DFT results

Pb2ZrSnO6 [Pmm2]; LDA; V/N: 13.7 Å^3/atom
PbCaW2S6 [P4/mmm, tetragonal]; PBE; V/N: 21.5 Å^3/atom
CuZn2O3 [R3, rhombohedral], P = 5 GPa; SevenNet-0 (machine-learned potential); V/N: 11.8 Å^3/atom
ordered AlTe0.25Se0.5S0.25 [Cm, monoclinic]; PBE; V/N: 25.2 Å^3/atom
Cr3Mn3Ge2 [P-6m2, hexagonal]; MACE-MPA-0 (machine-learned potential); V/N: 12.1 Å^3/atom
hexagonal CdTe, P = 2 GPa; PET-OMat-S (machine-learned potential); V/N: 34.6 Å^3/atom [experiment: CdTe (F-43m) at ambient pressure: volume = 34.01 Å³/atom (diffraction)]
WNb2ReS8 [P-6m2, hexagonal]; GFN1-xTB (tight binding); V/N: 16.6 Å^3/atom
Al4P3As [Pm], -1.5% biaxial strain in the (100) plane; GFN1-xTB (tight binding); V/N: 21.0 Å^3/atom